1. monoclinic V2Bi4O11 (space group Cm): r²SCAN calculated least direct gap 2.84 eV, calculated band gap with spin-orbit coupling 2.57 eV
2. tetragonal VLaSrO4 (space group I4mm): r²SCAN+U calculated least direct gap 0.73 eV
3. BaSr2CaSe4 (space group P2/m): r²SCAN+rVV10 calculated least direct gap 2.42 eV
4. Pb2PdCl6 (space group P21/c): r²SCAN+rVV10 calculated least direct gap 1.69 eV, calculated band gap with spin-orbit coupling 1.56 eV
5. sillimanite (Al2SiO5): r²SCAN calculated least direct gap 6.12 eV; vs observed: band gap 9.1 eV (single crystal, XPS valence edge plus core-level electron energy loss onset)
6. Lu3BiO3 (space group C2/m): r²SCAN calculated least direct gap 0.71 eV, calculated band gap with spin-orbit coupling 0.27 eV
7. tetragonal MoTaMgO6 (space group P4_2nm): r²SCAN+U calculated least direct gap 1.64 eV, calculated band gap with spin-orbit coupling 1.50 eV
8. SrFeIrO6 (space group P312): r²SCAN+U calculated least direct gap 0.66 eV, calculated band gap with spin-orbit coupling 0.46 eV
9. tetragonal SnGa2MgN4 (space group I-42m): r²SCAN calculated least direct gap 1.65 eV, calculated band gap with spin-orbit coupling 1.65 eV
10. CaIr2O6 (space group P-31m): r²SCAN calculated least direct gap 0.55 eV, calculated band gap with spin-orbit coupling 0.21 eV
11. tetragonal ordered MgTe0.25Se0.5S0.25 (space group P-4m2): r²SCAN+rVV10 calculated least direct gap 2.73 eV, calculated band gap with spin-orbit coupling 2.50 eV
12. orthorhombic HgAg2SiTe2Se2 (space group Fmm2): r²SCAN+rVV10 calculated least direct gap 0.23 eV, calculated band gap with spin-orbit coupling 0.16 eV
13. orthorhombic Cu2Rb3Cl7 (space group Ccce): r²SCAN+rVV10 calculated least direct gap 0.75 eV
14. rhombohedral BiLaO3 (space group R-3): r²SCAN calculated least direct gap 3.33 eV, calculated band gap with spin-orbit coupling 3.16 eV
15. Pr5Ru2O12 (space group C2/m): r²SCAN (remark: 4f levels left out) calculated least direct gap 1.22 eV
16. monoclinic AgNiS2O8 (space group C2/m): r²SCAN+U calculated least direct gap 0.37 eV
17. monoclinic vanadium(V) oxide (V2O5) (space group C2/m): r²SCAN calculated least direct gap 2.14 eV; vs observed: V2O5 (Pmmn): smallest direct gap 2.3 eV (powder, diffuse reflectance)
18. Ba2InAlO5 (space group P63/mmc): r²SCAN calculated least direct gap 2.48 eV
19. MgZnFe4O8 (space group R3m): r²SCAN+U calculated least direct gap 2.30 eV
20. tetragonal CrTmO4 (space group I4_122): r²SCAN+U (remark: 4f levels left out) calculated least direct gap 0.62 eV
21. orthorhombic FeBa3O5 (space group Pnma): r²SCAN+U calculated least direct gap 0.31 eV
22. cubic AuAg3S2 (space group I4_132): r²SCAN calculated least direct gap 0.56 eV, calculated band gap with spin-orbit coupling 0.58 eV
23. mixed-valence perovskite AuCsBr3: r²SCAN+rVV10 calculated least direct gap 0.46 eV, calculated band gap with spin-orbit coupling 0.40 eV; vs observed: band gap 1.6 eV, optical gap 1.6 eV (distorted perovskite, optical reflectivity)
24. monoclinic MgNa2GeO4 (space group Pc): r²SCAN calculated least direct gap 4.14 eV